crystal, space group, method, remark, result, expt.
ScHf2Ir2PtSnBiTe, "Cm, no. 8", HSE, -, calculated min. direct gap 0.80 eV, -
BiInSe, Pnma, HSE, -, calculated min. direct gap 1.14 eV, -
LaZnSbO, "P4/nmm, no. 129", HSE, -, calculated min. direct gap 0.57 eV, -
SrBe3O4, "P-62c, no. 190", HSE, -, calculated min. direct gap 5.73 eV, -
Cd6InSb4I3, R3, r2SCAN+rVV10, -, calculated min. direct gap 0.95 eV, -
RhIrSb6, "C2/m, no. 12", HSE, -, calculated min. direct gap 0.17 eV; calculated Eg (with SOC) 0.17 eV, -
LiYTi2O6, "Pmc2_1, no. 26", HSE, -, calculated min. direct gap 5.02 eV, -
MgTe2, Pnnm, HSE, -, calculated min. direct gap 1.46 eV, -
AgRhS2, "R-3m, no. 166", HSE, -, calculated min. direct gap 2.20 eV; theoretical density 5.90 g/cm^3, -
KNaMg2H2F4, Immm, HSE, -, calculated min. direct gap 6.92 eV, -
h-BN-type magnesium oxide, -, HSE, -, calculated min. direct gap 5.05 eV; theoretical density 3.04 g/cm^3; decomposition energy (negative if stable) 50 meV per atom, "MgO (Fm-3m): band gap = 7.8 eV; MgO (magnesia, Fm-3m): density = 3.58 g/cm³"
CdGaAsS, Pca21, HSE, -, calculated min. direct gap 1.72 eV, -
NaAgGaAlO4, "Pc, no. 7", HSE, -, calculated min. direct gap 3.26 eV, -
Sr2RuC18H18Br6, "P-1, no. 2", HSE, -, calculated min. direct gap 2.59 eV; calculated Eg (with SOC) 2.46 eV, -
CuAu3Ga2Al2Te8, "P2/m, no. 10", HSE, -, calculated min. direct gap 1.28 eV, -
TlMn3AuTe4, Ima2, HSE, -, calculated min. direct gap 1.98 eV; calculated Eg (with SOC) 1.58 eV, -
Sr4Sb2Se, "Pbam, no. 55", HSE, -, calculated min. direct gap 1.01 eV, -
La3Ga3Al2SnO14, P321, HSE, -, calculated min. direct gap 5.65 eV, -
Hg2SnSiP4, I-4, r2SCANh, -, calculated min. direct gap 1.29 eV; calculated Eg (with SOC) 1.28 eV; theoretical density 6.05 g/cm^3; decomposition energy (negative if stable) 8 meV per atom, -
Bi13O20, "P23, no. 195", HSE, -, calculated min. direct gap 1.68 eV, -
CsTlBa2V2O8, P3, HSE, -, calculated min. direct gap 4.82 eV; calculated Eg (with SOC) 4.68 eV, -
LiHoMgWN4, P21/c, HSE, 4f levels left out, calculated min. direct gap 3.45 eV; calculated Eg (with SOC) 3.34 eV, -
Na5Ca4(AsO4)4F, I-4, HSE, -, calculated min. direct gap 5.72 eV, -
RbBaAsSe4, "Pnma, no. 62", HSE, -, calculated min. direct gap 1.90 eV, -
Pd2PtS3, "P4_2/mmc, no. 131", HSE, -, calculated min. direct gap 1.07 eV, -
LiTaO2, "P6_3/mmc, no. 194", r²SCAN, -, calculated min. direct gap 2.13 eV, -
KZnH2F, "Pnma, no. 62", HSE, -, calculated min. direct gap 4.93 eV, -
cubic indium germanate, -, HSE, -, calculated min. direct gap 3.12 eV; calculated Eg (with SOC) 3.09 eV, In2Ge2O7 (C2/m): band gap = 4.43 eV
Li3YN2, "Ia-3, no. 206", HSE, -, calculated min. direct gap 3.32 eV, -
LiBa4Ge2ON5, P-1, HSE, -, calculated min. direct gap 2.94 eV, -
Si4TeO11, "R-3c, no. 167", HSE, -, calculated min. direct gap 5.30 eV; calculated Eg (with SOC) 5.26 eV, -
CoTaO4, P21/c, HSE, -, calculated min. direct gap 3.57 eV, -